DFT results

We ran DFT-r2SCAN on ZrNi3Ge2 (No. 194) and found that its length of lattice vector a is 3.958 Å and its c lattice constant is 12.18 Å.

We ran rVV10 on V2CrS6 (No. 2) and found that its length of lattice vector a is 3.256 Å, its lattice parameter b is 7.028 Å and its c lattice constant is 7.722 Å.

When a substitutional Ni impurity at the Zn site in ZnIn7 (No. 225) (sublattice concentration 1/4) is calculated with DFT-r2SCAN, the length of lattice vector a is 9.209 Å, the mean dopant–neighbour distance over the 12 closest atoms is 3.146 Å and the per-atom volume change ΔV/V0 is -1.499 %.

When I substituting for S in NbS (P-3m1) (1 in 18) is calculated with DFT-r2SCAN, the length of lattice vector a is 3.340 Å, the c lattice constant is 6.662 Å, the mean dopant–neighbour distance over the 6 closest atoms is 2.852 Å and the per-atom volume change ΔV/V0 is 3.067 %.

We ran DFT-r2SCAN on Ni2AuGa (P4/mmm) and found that its length of lattice vector a is 3.804 Å and its c lattice constant is 3.573 Å.

When Si2S3 (No. 148) is calculated with rev-vdW-DF2, the length of lattice vector a is 5.850 Å, the c lattice constant is 20.35 Å, the ρ_calc is 2.517 g/cm³, the nearest-neighbor distance averaged over all atoms is 2.316 Å and the average distance from Si to its 3 nearest neighbors is 2.331 Å.

When a substitutional Pb impurity at the Ag site in a sheet of silver tetrachloroaurate (sublattice concentration 1/6) is calculated with DFT-r2SCAN, the length of lattice vector a is 3.958 Å, the lattice parameter b is 13.43 Å, the geometric thickness (center to center of the outermost atoms) is 3.976 Å, the mean dopant–neighbour distance over the 4 closest atoms is 2.932 Å and the areal strain based on area per atom is -2.131 %.

When MoPt8 (No. 139) is calculated with DFT-r2SCAN, the length of lattice vector a is 8.389 Å, the c lattice constant is 3.912 Å, the ρ_calc is 19.98 g/cm³, the nearest-neighbor distance averaged over all atoms is 2.733 Å and the shortest interatomic contact is 2.705 Å.

We ran DFT-r2SCAN on Sc3SbSe2 (No. 15) and found that its length of lattice vector a is 6.873 Å, its lattice parameter b is 11.89 Å, its c lattice constant is 6.868 Å, its ρ_calc is 5.201 g/cm³, its nearest-neighbor distance averaged over all atoms is 2.761 Å and its conventional unit cell angle β is 109.4 degrees.

When Cs2LiTlCl6 (No. 225) is calculated with DFT-r2SCAN, the length of lattice vector a is 10.42 Å.

When TmMn2Ge2 (No. 139) is calculated with DFT-PBEsol, the length of lattice vector a is 3.881 Å, the c lattice constant is 10.69 Å, the ρ_calc is 8.750 g/cm³, the nearest-neighbor distance averaged over all atoms is 2.518 Å and the shortest interatomic contact is 2.391 Å. As measured, it has a = 3.954, c = 10.823 Å (polycrystal, 300 K, powder X-ray diffraction).

When Ca3Ni8In (No. 160) is calculated with DFT-PBEsol, the length of lattice vector a is 4.944 Å and the c lattice constant is 24.31 Å.

When Rh5PtAl6 (No. 65) is calculated with DFT-r2SCAN, the length of lattice vector a is 4.136 Å, the lattice parameter b is 12.40 Å and the c lattice constant is 6.279 Å.

When a substitutional As impurity at the Si site (4-fold site) in La2Cu4ZnSi3 (No. 21) (sublattice concentration 1/9) is calculated with DFT-r2SCAN, the length of lattice vector a is 5.896 Å, the lattice parameter b is 5.905 Å, the c lattice constant is 9.956 Å, the mean dopant–neighbour distance over the 4 closest atoms is 2.517 Å and the per-atom volume change ΔV/V0 is 0.515 %.

We ran r2SCAN+D3(BJ) on a substitutional Ti impurity at the Sb site in BiSbSe2Te (No. 160) (Ti doping level: 25%) and found that its length of lattice vector a is 4.148 Å, its c lattice constant is 29.32 Å, its mean dopant–neighbour distance over the 6 closest atoms is 2.766 Å and its per-atom volume change ΔV/V0 is -2.208 %.

When a substitutional Pb impurity at the Sn site (next to 3 Au and 1 Sb) in Au2Sn2Sb (No. 36) (sublattice concentration 1/12) is calculated with DFT-r2SCAN, the length of lattice vector a is 4.343 Å, the lattice parameter b is 12.81 Å, the c lattice constant is 9.633 Å, the mean dopant–neighbour distance over the 4 closest atoms is 2.918 Å and the per-atom volume change ΔV/V0 is 0.345 %.

We ran DFT-r2SCAN on LaIrGe (No. 198) and found that its length of lattice vector a is 6.507 Å, its ρ_calc is 9.732 g/cm³, its nearest-neighbor distance averaged over all atoms is 2.635 Å and its shortest interatomic contact is 2.397 Å.

We ran DFT-PBEsol on Hg substituting for Al in B2 CoAl (Pm-3m) (1 in 16) and found that its length of lattice vector a is 2.844 Å, its mean dopant–neighbour distance over the 8 closest atoms is 2.539 Å and its per-atom volume change ΔV/V0 is 2.318 %.

When a substitutional S impurity at the C site in Mo2PtC (No. 164) (sublattice concentration 1/9) is calculated with DFT-r2SCAN, the length of lattice vector a is 2.932 Å, the c lattice constant is 7.098 Å, the mean dopant–neighbour distance over the 6 closest atoms is 2.272 Å and the per-atom volume change ΔV/V0 is 2.028 %.

We ran DFT-r2SCAN on V substituting for W in WAl12 (Im-3) (1 in 4) and found that its length of lattice vector a is 7.533 Å, its mean dopant–neighbour distance over the 12 closest atoms is 2.676 Å and its per-atom volume change ΔV/V0 is -0.234 %.

We ran DFT-r2SCAN on La3CdO4 (No. 221) and found that its length of lattice vector a is 5.124 Å.

We ran DFT-r2SCAN on Ir substituting for Fe (3-fold site) in Fe2SnBiO6 (R3) (1 in 8) (remark: not the ground state) and found that its length of lattice vector a is 5.454 Å, its c lattice constant is 14.30 Å, its mean dopant–neighbour distance over the 3 closest atoms is 2.029 Å and its per-atom volume change ΔV/V0 is 0.425 %.

When a substitutional Ge impurity at the Al site (site 1 of 3) in TiAl5 (No. 12) (sublattice concentration 1/30) is calculated with DFT-r2SCAN, the length of lattice vector a is 4.992 Å, the lattice parameter b is 8.537 Å, the c lattice constant is 4.832 Å, the mean dopant–neighbour distance over the 12 closest atoms is 2.839 Å and the per-atom volume change ΔV/V0 is 0.037 %.

We ran DFT-r2SCAN on a substitutional C impurity at the Si site (site 2 of 4) in HfTi4Mo3Si8 (No. 25) (sublattice concentration 1/16) and found that its length of lattice vector a is 3.398 Å, its lattice parameter b is 7.431 Å, its c lattice constant is 9.487 Å, its mean dopant–neighbour distance over the 12 closest atoms is 2.741 Å and its per-atom volume change ΔV/V0 is -0.308 %.